Simulation summary

| compound | symmetry | case | theory | result | experimental value |
|---|---|---|---|---|---|
| GaAl3As3Sb | P3m1 | +2.4% biaxial strain in the (0001) plane, other dimensions held | r2SCAN | calculated minimum direct band gap 0.389 eV | - |
| Be2LiNaSb2 | P-3m1, #164 | - | TASK | calculated minimum direct band gap 2.393 eV | - |
| PtS2Se2Zr | P3m1, #156 | fixed TiPtS2Se2 cell | QSGW | calculated minimum direct band gap 1.738 eV | - |
| R-Nb2O5 | C2/m | -2% uniaxial strain along [001] | HISS | calculated minimum direct band gap 5.224 eV; strain-induced change in total energy 4.729 meV/atom; σ_uniaxial (tensile > 0) -5.936 GPa | unstrained Nb2O5 (orthorhombic, Pbam): band gap 3.5 eV |
| Mg2Si | Fm-3m | -1% biaxial strain in the (111) plane | HSE06 | calculated minimum direct band gap 2.640 eV | unstrained Mg2Si (Fm-3m): smallest direct gap 2.17 eV |
| BrH4K5 | Immm, #71 | - | r2SCAN | calculated minimum direct band gap 4.064 eV | - |
| Be2Mg2Se3Te | R3m, #160 | - | HSE06 | calculated minimum direct band gap 2.024 eV | - |
| RbMgAgTe2 | I-4m2 | - | r2SCAN+D4 | calculated minimum direct band gap 2.104 eV | - |
| GeO2 | I4/m | - | GW (G0W0@r2SCAN) | calculated minimum direct band gap 5.650 eV | GeO2 (rutile, P42/mnm): band gap 4.68 eV (10 K, optical absorption) |
| AlCu2InS4 | I-42m, #121 | -1.5% uniaxial strain parallel to [001] | LDA | calculated minimum direct band gap 0.375 eV | - |
| Cd3Se4Zn | P-43m, #215 | - | TASK | calculated minimum direct band gap 2.084 eV | - |
| cubic O2Zn | - | ε_biax = -1.5% in the (001) plane | DD-r2SCANH | calculated minimum direct band gap 5.919 eV | - |
| Cd2S4SeZn3 | R3m, #160 | - | r2SCAN0 | calculated minimum direct band gap 3.361 eV | - |
| O3PbSi | Pm-3m, #221 | - | HSE06 | calculated minimum direct band gap 4.247 eV | - |
| chalcopyrite MgP2Sn | - | +1.2% uniaxial strain parallel to [110] | PBEsol | calculated minimum direct band gap 1.210 eV | - |
| Na2LiP | P63/mmc | - | HSEsol | calculated minimum direct band gap 1.488 eV | - |
| beta-O3Te | - | +1.6% strain along [0001], no Poisson relaxation | DD-PBE0 | calculated minimum direct band gap 2.965 eV | - |
| Ca2H6Mg | P-3m1, #164 | - | OFR2 | calculated minimum direct band gap 2.888 eV | - |
| AlGa3P2Sb2 | C2 | - | PBEsol | calculated minimum direct band gap 0.985 eV | - |
| S2Zr | P21/m, #11 | - | HSE06 | calculated minimum direct band gap 2.118 eV | - |
| Ga4InSb5 | R3m, #160 | ε_biax = -1.2% in the (0001) plane | PBE0 | calculated minimum direct band gap 1.063 eV; strain-induced change in total energy 3.320 meV/atom; direction-averaged in-plane stress σip (positive for tension) -1.504 GPa | - |
| AgCsRbSb | Ama2, #40 | - | GW (G0W0@HSE06) | calculated minimum direct band gap 2.221 eV | - |
| Al2As2GaSb | I-4m2, #119 | +2.25% strain along [100], no Poisson relaxation | PBEsol+D3 | calculated minimum direct band gap 0.686 eV | - |
| Cd4MgSe5 | I-4, #82 | fixed MgCd4S5 cell | B3LYP | calculated minimum direct band gap 2.557 eV | - |